DFT results

TaPt₂Se₄STe (Cm, #8) / HSE06+D3(BJ) / density of electronic states g(E) within roughly 0.4 eV on either side of the Fermi level 0.206 states/eV per atom / formation energy referenced to the Cm phases of TaPt₂Se₅Te and TaPt₂S₅Te 5.042 meV/atom
Cs₂MnF₂Cl₄ (I4/mmm, #139) / PBEsol+DMFT / largest persistent d-electron local moment in the paramagnet 3.142 Bohr magnetons / max. instantaneous d moment 3.333 Bohr magnetons
magnesium platinum gold antimonide (Mg₄PtAu₃Sb₄) (P4̄3m, #215) / DFT (PBEsol) / Γ-point frequency of the computational cell's topmost phonon branch 245.5 1/cm / formation energy referenced to the F4̄3m phases of MgPtSb and MgAuSb -26.16 meV/atom
In₂GaAlP₃Sb (Cm, #8) / SG4 (remark: doubtful: the gap is so narrow that the bands may be inverted) / directionally averaged hole effective mass (harmonic mean) 0.119 m₀
CoPd7 (I4/mmm) / MACE-MPA-0 (machine-learned potential) / formation energy from the elements 0.01 eV per atom
Ti2Au (I4/mmm) / DFT (PBEsol) / single-crystal elastic constant C13 141.0 GPa / single-crystal elastic constant C33 176.7 GPa / single-crystal elastic constant C44 98.51 GPa / polarization-averaged intraband plasma energy 3.798 eV / in-plane Drude plasma frequency 3.721 eV / ħω_p,c 3.947 eV
Pt-Pd compound PtPd₃ (Cmmm, #65) / SCAN / formation energy from the elements -0.03 eV per atom
tantalum niobium germanide (Ta₂NbGe₆) (C222, #21) / DFT (PBEsol) / compression modulus 163 GPa
beta-HfMo₂O₈ (C2/c, #15) / HISS / theoretical lowest direct bandgap 5.363 eV
cristobalite-type BAsO4 (I-4), +1.2% biaxial strain in the (110) plane / HSE06 hybrid DFT / cell volume per atom 11.9 Å³/atom; vs measured: unstrained BAsO4 (I-4): volume 11.26 Å³/atom (diffraction)
indium gallium aluminum arsenide (InGaAl₃As₅) (Imm2, #44) / HSE06 hybrid DFT / lowest zone-center optical phonon frequency (negative if imaginary) 54.99 1/cm
copper aluminum gallium oxide (CuAlGaO₄) (Imma, #74) / r2SCAN meta-GGA / spin polarisation in the vicinity of the Fermi level -95.85 % / max. atomic spin moment ms 0.704 Bohr magnetons
Fe-Ga-Sn compound FeGaSn (F4̄3m, #216) / RPA@PBEsol (remark: not the ground state; doubtful: it includes the strain energy of another functional's geometry) / formation energy from the elements 0.12 eV per atom
Ba₄AsSbBr₂ (P2/m, #10) / B1WC / cell volume per atom 39.0 Å³/atom
cesium indium iodide (CsInI₂) (C2/c, #15) / r2SCAN meta-GGA / formation energy from the elements -1.25 eV per atom
YAuC2 (Amm2) / DFT-LDA (remark: doubtful: it relaxed to a cell whose proportions differ from the given one's by over 8%) / cell volume per atom 13.8 Å³/atom
Al₃GaP₂Sb₂ (Pm, #6) / DFT-LDA / cell volume per atom 23.7 Å³/atom
Mg-Sc-Cu-Pt compound MgScCuPt (P4mm, #99) / r2SCAN meta-GGA / formation energy from the elements -0.67 eV per atom
Au3VSe4 (P-43m) / DD-r²SCANH / theoretical bandgap energy 1.34 eV
indium gallium aluminum oxide (In₅GaAl₂O₁₂) (P1, #1) / DD-r²SCANH / theoretical lowest direct bandgap 4.782 eV
Sn₂Si₃Ge₃ (Pm, #6) / BEEF-vdW / cell volume per atom 25.5 Å³/atom
Al4GeO8 (C2/m) / DFT (PBEsol) / compression modulus 180 GPa
zinc-blende SiGe (F4̄3m, #216), +1.2% uniaxial strain along [001] / PET-OMAD-S (machine-learned potential) / elastic strain energy 0.895 meV/atom / uniaxial stress (tension positive) 1.110 GPa
Sr₂YLuAg₂Se₆ (Cm, #8) / r2SCAN meta-GGA / lowest zone-center optical phonon frequency (negative if imaginary) 10.59 1/cm
Ti2Pt2GePb (R3m) / DFT (PBEsol) / compression modulus 149 GPa
HfRu2P2 (I4/mmm) / DFT (PBEsol) / cell volume per atom 14.3 Å³/atom
Mg-Rh-Cu compound Mg₃RhCu₂ (P4/mmm, #123) / DFT-LDA / lowest zone-center optical phonon frequency (negative if imaginary) 109.2 1/cm
Fe-Rh-In compound FeRh₂In (P4/mmm, #123), at 12 GPa / r2SCAN meta-GGA / density of electronic states g(E) within roughly 0.2 eV on either side of the Fermi level 0.577 states/eV per atom / mean Fermi velocity ⟨vF⟩ 3.307 10⁵ m/s / spin polarisation in the vicinity of the Fermi level -45.66 % / max. atomic spin moment ms 3.422 Bohr magnetons
hafnium palladium platinum germanide (Hf₄PdPt₃Ge₄) (P4̄3m, #215) / r2SCAN meta-GGA / directionally averaged hole effective mass (harmonic mean) 0.334 m₀
CuAgSn2N2O2 (Pm) / r2SCAN meta-GGA / lowest zone-center optical phonon frequency (negative if imaginary) 49.10 1/cm
magnesium lanthanum cobalt phosphide (MgLaCo₂P₂) (P3̄m1, #164) / r2SCAN meta-GGA / density of electronic states g(E) within roughly 0.2 eV on either side of the Fermi level 0.546 states/eV per atom / GH 73.40 GPa / VRH Young's modulus 184.2 GPa / single-crystal elastic constant C11 226.9 GPa / single-crystal elastic constant C12 78.80 GPa / single-crystal elastic constant C13 72.58 GPa
Ba2HfZrO6 (P4/mmm), -1.6% biaxial strain in the (001) plane / DFT (PBEsol) / elastic strain energy 9.480 meV/atom / average in-plane normal stress (+ tensile, − compressive) -6.550 GPa